Calculated properties

Compound & Symmetry & System & Theory & Remark & Result & experiment \\
\hline
AuAgGa$_2$ & Fm$\bar{3}$m & - & PBE & - & ρ 10.17 g/cm3; average nearest-neighbor distance ⟨d$_{NN}$⟩ 2.867 angstrom; lattice parameter a 6.621 angstrom; average Ag-site bond length (8 nearest neighbors) 2.867 angstrom & - \\
HfNb$_4$C$_2$N$_3$ & R3m & - & r2SCAN & - & average DOS within approximately ±0.2 eV of the Fermi level 0.320 states/eV per atom & - \\
InGaS2 & - & sheet & LAK & doubtful & conduction band minimum below the vacuum level 3.66 eV & - \\
ordered CdTe$_{0.75}$Se$_{0.25}$ & P$\bar{4}$3m & (111)-plane biaxial strain: +3% & Stillinger-Weber (force field) & - & E$_{strain}$ 15.20 meV/atom; mean in-plane stress σ$_∥$ (positive = tensile) 2.431 GPa & - \\
B4 MgO & - & (11$\bar{2}$0)-plane biaxial strain: +3% & SCAN & - & E$_{strain}$ 11.32 meV/atom; mean in-plane stress σ$_∥$ (positive = tensile) 5.640 GPa & - \\
MnO & R$\bar{3}$m & (0001)-plane biaxial strain: -1% & PBE & - & lattice parameter a 3.153 angstrom; c 7.534 angstrom; ρ 5.449 g/cm3; average nearest-neighbor distance ⟨d$_{NN}$⟩ 2.211 angstrom; shortest Mn–neighbor distance in the first coordination shell 2.211 angstrom; largest Mn–ligand distance in the first coordination shell 2.211 angstrom & unstrained MnO (manganosite, Fm-3m): density = 5.4 g/cm³; unstrained MnO (rhombohedrally distorted rock salt, R-3m): a = 3.149, c = 7.591 Å (powder, neutron total scattering) \\
B3 ZnO & - & [111] axis strained uniaxially by +1.5% & GW (G₀W₀@LDA) & - & computed E$_g$ 2.12 eV & unstrained ZnO (zinc blende, F-43m): band gap = 3.27 eV \\
wurtzite CdTe & - & - & SevenNet-l3i5 (machine-learned potential) & - & volume per atom 36.4 A^3/atom & CdTe (F-43m): volume = 34.01 Å³/atom (diffraction) \\
ordered W$_{0.5}$Mo$_{0.5}$NBr & P$\bar{6}$m2 & under 10 GPa & PBE+D3(BJ) & - & lattice parameter a 2.973 angstrom; c 10.51 angstrom; ρ 9.650 g/cm3; average nearest-neighbor distance ⟨d$_{NN}$⟩ 2.328 angstrom; shortest N–neighbor distance in the first coordination shell 2.064 angstrom; largest N–ligand distance in the first coordination shell 2.290 angstrom & - \\
MnCd3SeTe3 & Amm2 & at 4 GPa & PBEsol & - & lattice parameter a 4.389 angstrom; lattice constant b 8.689 angstrom; c 12.26 angstrom; ρ 6.069 g/cm3; average nearest-neighbor distance ⟨d$_{NN}$⟩ 2.616 angstrom; average Cd-site bond length (4 nearest neighbors) 2.711 angstrom & - \\
HfWO$_5$ & Pm & [010], [001] shear strain component = +2.4% & AM05 & - & conduction-band effective mass 0.68 m₀ & - \\
Fe$_3$In$_2$ & R$\bar{3}$m & - & PW91 & - & magnetization M 1.25 μB/atom & - \\
cubic PbTiO$_3$ & Pm$\bar{3}$m & - & TPSS & - & K$_0$ 189 GPa & PbTiO3 (P4mm): bulk modulus = 81.56 GPa \\
ordered Cd$_{0.5}$Zn$_{0.5}$Te & P3m1 & - & PBEsol & - & Debye temperature from elastic constants 184.5 K & - \\
wurtzite MgTe & P6$_3$mc & (0001)-plane biaxial strain: +1% & PET-OMat-S (machine-learned potential) & - & volume per atom 34.9 A^3/atom & unstrained MgTe (P63mc): volume = 33.00 Å³/atom (diffraction) \\
MgCo$_2$O$_3$ & P3m1 & - & PBE & - & volume per atom 12.0 A^3/atom & - \\